r2SCAN+rVV10 run on BiSbSTe2 (space group #160), sheet, thickness 1 layer (remark: doubtful) finished: ionization potential = 6.2 eV
PBEsol run on ZnCd2Te3 (space group #156), Hg_Cd (site 1 of 2), substitution level 1/8 finished: lattice constant a = 4.478 Å, lattice constant c = 11.01 Å, mean distance from the doped site to its 4 nearest neighbours = 2.794 Å, change in volume per atom = 0.214 %
rev-vdW-DF2 run on Cr3Ag2S6Te (space group #189) (remark: doubtful: it includes the strain energy of another functional's geometry) finished: formation energy = -0.5 eV/atom
r2SCAN run on Cr2AsPS8, sheet finished: magnetic moment = 0.5 μB/atom
PBEsol run on ordered Hf0.5Zr0.5N (space group #129), P_N (next to 1 Hf and 5 Zr), substitution level 1/16 finished: lattice constant a = 3.234 Å, lattice constant c = 9.142 Å, mean distance from the doped site to its 6 nearest neighbours = 2.411 Å, change in volume per atom = 3.341 %
PBEsol run on Sc2O3, (0001) film, roughly 7 Å in thickness, outermost O sites occupied by Se finished: mean distance to the nearest neighbour = 2.397 Å, height between the outermost atoms = 6.625 Å, distance from a replaced site to the nearest atom of the rest of the film = 2.609 Å
PBE run on Al8MoTi3 (space group #44), neutral V_Ti (site 1 of 3), supercell of 24 atoms finished: density of states within about 0.4 eV of the Fermi level = 0.514 states/eV per atom
MACE-MPA-0 (machine-learned potential) run on Cs2AgGaCl6 (space group P-3m1) finished: volume = 32 Å³/atom
PBEsol run on 2H-ZnSe (10-10), thickness t = 3.5 Å (remark: doubtful: it includes the strain energy of another functional's geometry) finished: surface energy = 0.4 J/m2 [expt.: ZnSe (F-43m): surface energy 0.6 J/m² ((110) face, fracture energy, fracture experiments)]
PBE run on TiTa3 (space group #225) finished: volume = 18 Å³/atom
PBEsol run on defect chalcopyrite Ga2CdTe4 finished: volume = 31 Å³/atom [expt.: volume 31.32 Å³/atom (diffraction)]
HSE06 run on PtS (101) (space group #131), thickness t = 15.1 Å finished: calculated band gap = 1.4 eV [expt.: bulk PtS (P42/mmc): band gap 1.4 eV (powder, diffuse reflectance)]
r2SCAN+rVV10 run on Ge3N4 (space group I-43d) (remark: doubtful: it includes the strain energy of another functional's geometry) finished: formation energy = -0.2 eV/atom [expt.: Ge3N4 (phase not stated): formation enthalpy -15.1 kcal/mol (298 K)]
rVV10 run on FeMn2Ge (100) (space group #40), thickness t = 8.3 Å finished: magnetic moment = 1.4 μB/atom
PBEsol run on CrB-type NiB (001), thickness t = 8.9 Å finished: work function = 5.3 eV
PET-OMAD-S (machine-learned potential) run on Bi2Sb2TeSe5, sheet finished: energy of mixing from BiSbTe3 and BiSbSe3 as such sheets = 21.16 meV/atom
PET-OMat-S+D3(BJ) (machine-learned potential) run on GaAlIn4P3As3 (space group #8) finished: longitudinal speed of sound in a polycrystal = 4.654 km/s, transverse speed of sound in a polycrystal = 2.538 km/s, elastic Debye temperature = 287.9 K
PBEsol run on ZrMoW2Te8 (space group Pm) (remark: doubtful: it includes the strain energy of another functional's geometry) finished: energy of mixing from ZrMo3Te8 and ZrW3Te8 in the Pm structure = 1.304 meV/atom
AM05 run on WAs2 (space group #12), neutral V_W, supercell of 36 atoms finished: density of states within about 0.4 eV of the Fermi level = 0.400 states/eV per atom
PET-OMat-S (machine-learned potential) run on ordered AlP0.2Sb0.8 (space group #44) finished: volume = 28 Å³/atom
PBE run on IrLaSi3 (space group #107), Ba_La, substitution level 1/5 finished: density of states within about 0.4 eV of the Fermi level = 0.316 states/eV per atom
LDA run on ordered ZnS0.5Se0.5 (11-20) (space group #160), thickness t = 7.8 Å finished: ionization potential = 6.1 eV
LDA run on BSbO4 (110) (space group #141), thickness t = 6.7 Å finished: electron affinity = 6.9 eV
PBE run on TaMo4, (0001) film, about 14 Å thick ({111} on the underlying cubic axes) finished: density of states within about 0.2 eV of the Fermi level = 0.717 states/eV per atom
PBE run on Al4CuTi (space group #129), Zr_Ti, substitution level 1/4 finished: lattice constant a = 4.021 Å, lattice constant c = 13.79 Å, mean distance from the doped site to its 8 nearest neighbours = 2.877 Å, change in volume per atom = 1.707 %
MACE-MPA-0 (machine-learned potential) run on GaInAl2Se4, neutral V_Al (next to 1 In and 3 Se) in a sheet, relative to the pure elements, supercell of 32 atoms finished: formation energy = 1.6 eV
PBE0@PBE run on SiSe2 (space group I-42d), (110) surface, 6.0 Å film finished: ionization potential = 7.2 eV
optB88-vdW run on graphite (C) (space group #194), sheet, N = 5 layers (remark: doubtful) finished: work function = 4.4 eV [expt.: C (graphene monolayer, P63/mmc): work function 4.65 eV (monolayer, ultraviolet photoemission spectroscopy)]
r2SCAN+rVV10 run on TaW2CN2 (space group Amm2), (010) surface, 17.6 Å film (remark: doubtful: it includes the strain energy of another functional's geometry) finished: surface energy = 3.0 J/m2
PBEsol run on hexagonal NbSi2 (0001), thickness t = 8.8 Å finished: surface energy = 2.5 J/m2
PBE+D3(BJ) run on WTaS4 (space group #187), In_Ta, substitution level 1/4 finished: substitution energy = 4.2 eV
PBE run on ordered W0.5Mo0.5 (100) (space group #65), thickness t = 11.1 Å finished: mean distance to the nearest neighbour = 2.684 Å, distance between the film's outermost nuclei = 9.219 Å, shortest distance between two atoms = 2.636 Å